DFT results

formula  symmetry  case  method  result  experimental value
RuIn<sub>3</sub>  P4<sub>2</sub>/mnm, #136  -  HSE06  lattice constant a 7.007 Å; length of lattice vector c 7.266 Å; crystal density 8.295 g/cc; average nearest-neighbor distance 2.664 Å; shortest In nearest-neighbour distance 2.649 Å; d<sub>max</sub> from In to its first coordination shell 2.774 Å  a = 6.995, c = 7.236 Å (powder X-ray diffraction)
C4H6Cl10Ge4  P-1  -0.5% uniaxial strain along [010]  HSE06+D3  lattice constant a 6.396 Å; unit cell dimension b 8.512 Å; length of lattice vector c 9.358 Å; crystal density 2.348 g/cc; average nearest-neighbor distance 1.669 Å; shortest C nearest-neighbour distance 1.093 Å  -
NiAgB2F8  P-3m1  -  r²SCAN  lattice constant a 5.135 Å; length of lattice vector c 7.003 Å; crystal density 3.532 g/cc; average nearest-neighbor distance 1.571 Å  -
Li4TiV3O8  P-1  -  PBE+U  lattice constant a 5.946 Å; unit cell dimension b 5.962 Å; length of lattice vector c 5.989 Å  -
ZnInGaSe<sub>3</sub>Te  P1, #1  -2.4% uniaxial strain along [100]  HSE06  lattice constant a 5.747 Å; unit cell dimension b 5.919 Å; length of lattice vector c 6.930 Å; crystal density 5.267 g/cc; average nearest-neighbor distance 2.487 Å; shortest Se nearest-neighbour distance 2.426 Å  -
NdBiSbO4I  I4/mmm  -  PBEsol  lattice constant a 5.510 Å; length of lattice vector c 18.84 Å; crystal density 7.730 g/cc; average nearest-neighbor distance 2.360 Å  -
SrLaPt2P2  P-3m1  -1% biaxial strain in the (0001) plane  r²SCAN  lattice constant a 4.129 Å; length of lattice vector c 8.675 Å; crystal density 8.798 g/cc; average nearest-neighbor distance 2.661 Å; shortest Sr nearest-neighbour distance 3.260 Å; d<sub>max</sub> from Sr to its first coordination shell 3.280 Å  -
PtZn<sub>2</sub>Ge  P6<sub>3</sub>/mmc, #194  -  r²SCAN  lattice constant a 4.295 Å; length of lattice vector c 7.966 Å; crystal density 10.40 g/cc; average nearest-neighbor distance 2.545 Å; shortest Zn nearest-neighbour distance 2.611 Å; d<sub>max</sub> from Zn to its first coordination shell 2.834 Å  -
Ti<sub>4</sub>CoNi<sub>3</sub>Si<sub>4</sub>  Pm, #6  -1.5% uniaxial strain along [010]  r²SCAN  lattice constant a 6.156 Å; unit cell dimension b 3.587 Å; length of lattice vector c 6.985 Å; crystal density 5.800 g/cc; average nearest-neighbor distance 2.369 Å; shortest Ti nearest-neighbour distance 2.559 Å  -
MgLa<sub>2</sub>CoC  P4/mmm, #123  at 8 GPa  r²SCAN  lattice constant a 5.285 Å; length of lattice vector c 3.586 Å; crystal density 6.185 g/cc; average nearest-neighbor distance 2.413 Å; shortest Mg nearest-neighbour distance 3.193 Å; d<sub>max</sub> from Mg to its first coordination shell 4.145 Å  -
MgCuP  P4/nmm, #129  -  r²SCAN  lattice constant a 3.827 Å; length of lattice vector c 6.130 Å; crystal density 4.395 g/cc; average nearest-neighbor distance 2.486 Å  -
Fe<sub>6</sub>Cu<sub>3</sub>PdNi<sub>2</sub>  P4/mmm, #123  -  PBEsol  lattice constant a 2.528 Å; length of lattice vector c 21.58 Å; crystal density 9.026 g/cc; average nearest-neighbor distance 2.503 Å  -
1T-palladium diselenide  P-3m1, #164  -  r²SCAN  lattice constant a 3.759 Å; length of lattice vector c 5.029 Å; crystal density 7.135 g/cc; average nearest-neighbor distance 2.528 Å; shortest Se nearest-neighbour distance 2.528 Å; d<sub>max</sub> from Se to its first coordination shell 2.528 Å  PdSe2 (distorted pyrite-type orthorhombic, Pbca): density 6.77 g/cm³
TaS<sub>2</sub> (tantalum disulfide)  R-3m, #166  +2% uniaxial strain along [0001]  r2SCAN+D3(BJ)  lattice constant a 3.360 Å; length of lattice vector c 36.59 Å; crystal density 6.822 g/cc; average nearest-neighbor distance 2.466 Å; shortest S nearest-neighbour distance 2.466 Å; d<sub>max</sub> from S to its first coordination shell 2.466 Å  unstrained TaS2 (6R, R-3m): a = 3.335, c = 35.85 Å; unstrained TaS2 (hexagonal): density 6.86 g/cm³ (298 K)
AgInSeTe  R3m, #160  -2.4% biaxial strain in the (0001) plane  r²SCAN  lattice constant a 4.375 Å; length of lattice vector c 22.12 Å; crystal density 5.830 g/cc; average nearest-neighbor distance 2.697 Å; shortest Te nearest-neighbour distance 2.684 Å; d<sub>max</sub> from Te to its first coordination shell 2.728 Å  -
Zr2B3  Cmcm  -  r²SCAN  lattice constant a 3.540 Å; unit cell dimension b 20.43 Å; length of lattice vector c 3.198 Å; crystal density 6.171 g/cc; average nearest-neighbor distance 2.125 Å  -